Calculated properties

In experiments on FeSe (P63/mmc), the volume is 17.02 Å³/atom (diffraction). When hexagonal iron selenide is calculated with DFT (PBEsol), the volume is 15.8 Å3/atom.
When MoSi2-type AlAu2 (under 16 GPa) is calculated with EAM (force field), the lowest zone-center optical phonon frequency (negative if imaginary) is 114.5 1/cm.
When GeN8Si4Sn in Pm (under uniaxial strain of +2.4% in the [100] direction, other dimensions fixed) is calculated with DFT (PBE), the m_e* is 0.41 m₀.
We ran GFN1-xTB (tight binding) on C5TaTi4 in R-3m ((0001) in-plane biaxial strain of +0.75%) and found that its volume is 9.4 Å3/atom.
In the lab, GaN (F-43m) shows a band gap of 3.3 eV (zincblende, 0 K). We ran HSE06@PBE on zinc-blende gallium nitride in F-43m and found that its calculated min. direct gap is 2.738 eV.
When Ga2LaPt3 in P6/mmm ((0001) in-plane biaxial strain of +2%) is calculated with MACE-MPA-0 (machine-learned potential), the volume is 19.1 Å3/atom.
When FeRuTi2 in P4/mmm is calculated with DFT (PBE), the calculated band gap is 0.00 eV.
Measurements on AlAs (zincblende, F-43m) find a smallest direct gap of 3.14 eV (300 K, transmission). We ran PBE0 on aluminum arsenide in Pa-3 and found that its calculated min. direct gap is 1.767 eV.
We ran DFT (PBEsol) on HfTi2TaO8 in Pm (on the lattice of HfTi2VO8) and found that its N(E) within ~0.4 eV of E_F is 0.415 states/eV per atom, its spin polarisation of the electronic states near the Fermi level is 30.76 % and its largest single-site spin moment (m_max) is 0.239 Bohr magnetons.
We ran rVV10 on Pb2Cr2Te5 in P-3m1 and found that its net spin moment is 0.69 μB per atom.
We ran optB86b-vdW on CoH3Sn in Cmcm (remark: doubtful: it includes the strain energy of another functional's geometry) and found that its formation enthalpy is 0.20 eV/atom.
When Ga4Sb3P in P-43m (+1% biaxial strain in the (001) plane) is calculated with PET-OMat-S (machine-learned potential), the energy difference ΔE with respect to the unstrained lattice is 1.391 meV/atom and the average in-plane stress (tensile positive) is 0.791 GPa.
We ran MACE-MPA-0 (machine-learned potential) on B4Fe3Ni in Cm (-0.5% strain applied along the [100] axis) and found that its volume is 7.8 Å3/atom.
When Mg2CdZn3O6 in Cm is calculated with r2SCAN meta-GGA, the m_e* is 0.25 m₀.
We ran DFT (PBE) on Co6Ge3MgSi3 in P-6m2 ((0001) in-plane biaxial strain of +1.2%) and found that its lattice constant a is 5.054 Å, its c-axis length is 7.498 Å, its crystal density is 6.807 g/cm³, its mean NN distance is 2.380 Å, its minimum distance from Ge to its nearest neighbors is 2.412 Å and its longest Ge–neighbour distance in the first coordination sphere is 2.621 Å.
We ran DFT (PBEsol) on diniobium carbide in P-3m1 (under 6 GPa) and found that its volume is 13.5 Å3/atom.
We ran DFT (PBE) on Be2ScSi2Ti in P-3m1 (under 4 GPa) and found that its N(E) within ~0.2 eV of E_F is 0.358 states/eV per atom.
When Ge3Ru6Si3Zr in P-6m2 is calculated with PET-OMat-S (machine-learned potential), the lowest zone-center optical phonon frequency (negative if imaginary) is -161.8 1/cm.
We ran DFT (PBEsol) on Pb3Sn in R3m and found that its N(E) within ~0.2 eV of E_F is 0.257 states/eV per atom and its Fermi velocity averaged over the Fermi surface is 7.278 10⁵ m/s.
When mercury sulfide in P63mc (+1% strain applied along the [11-20] axis) is calculated with Stillinger-Weber (force field), the energy difference ΔE with respect to the unstrained lattice is 0.529 meV/atom and the uniaxial tensile stress (negative in compression) is 0.671 GPa.
When a 2D form of GaIn5Te6 is calculated with r2SCAN meta-GGA, the electron affinity χ is 3.78 eV.
When AuScAsCl in P3m1 is calculated with rev-vdW-DF2, the crystal density is 5.849 g/cm³, the mean NN distance is 2.578 Å, the lattice constant a is 4.151 Å, the c-axis length is 6.702 Å and the average of the 4 shortest interatomic distances from the Sc site is 2.675 Å.
When ScZn2 in I41/amd is calculated with DFT-LDA, the calculated band gap is 0.00 eV.
When Li2TeO3 in C2/c (-3.6% biaxial strain in the (001) plane, other dimensions held) is calculated with PBE+D3(BJ), the energy difference ΔE with respect to the unstrained lattice is 12.69 meV/atom and the average in-plane stress (tensile positive) is -4.252 GPa.